Within GGA-PBE, the (100) surface of ZrGeO4 (Cmmm) (13.1 Å film) is found to have a calculated bandgap of 1.22 eV.
Within PBE0@PBE, C3Si (No. 160) is found to have a calculated bandgap of 3.08 eV.
Within r2SCAN+D3(BJ), ordered MgI1.25Br0.75 (No. 8) is found to have a calculated bandgap of 4.32 eV.
Within HSE06 hybrid DFT, a (010)-oriented surface of Zr4CrN5 (No. 71) (film thickness 6.8 Å) is found to have a calculated bandgap of 0.00 eV.
ordered Na0.75Li0.25I (No. 221) was studied in rSCAN, where its calculated bandgap equals 4.46 eV.
Within GGA-PBE, BaAlGe (P-6m2) is found to have a calculated bandgap of 0.00 eV. In experiments on it, the band gap is 0 eV (a metal, no gap).
Within GGA-PBE, the (010) surface of Ca2GaSn (Amm2) (9.1 Å film) is found to have a calculated bandgap of 0.00 eV.
Tl2SnF6 (P-3m1) was studied in GGA-PBE, where its calculated bandgap equals 4.42 eV.
Within HSE06@PBE, a (11-20)-oriented surface of AlInO3 (No. 161) (film thickness 10.3 Å) is found to have a calculated bandgap of 3.37 eV.
A (101)-oriented surface of defect stannite zinc thiogallate (film thickness 18.6 Å) was studied in HSE06+D4, where its calculated bandgap equals 3.03 eV.
Within PW91, PbSb2O6 (P-31m) is found to have a calculated bandgap of 1.98 eV. As measured, it has a band gap of 3.54 eV (powder, UV-vis diffuse reflectance).
A film with its surfaces parallel to the (001) planes of Ag2CuAl2 (~9 Å slab cut parallel to the {110} planes of the tetragonal parent structure) was studied in LDA (VWN), where its calculated bandgap equals 0.00 eV.
Within r2SCAN meta-GGA, Ga5AlN6 (P31m) is found to have a calculated bandgap of 2.66 eV.
The (010) surface of AlBP2 (Cm) (6.6 Å film) was studied in GGA-PBEsol, where its calculated bandgap equals 0.85 eV.
The (110) surface of zinc-blende ZnS (F-43m) (17.0 Å film) was studied in DFT-LDA, where its calculated bandgap equals 2.15 eV. In the lab, bulk ZnS (sphalerite, F-43m) shows a band gap of 3.7 eV (0 K).
Within PBE+SOC, Ga2AlP2As (No. 156) is found to have a calculated bandgap of 1.22 eV.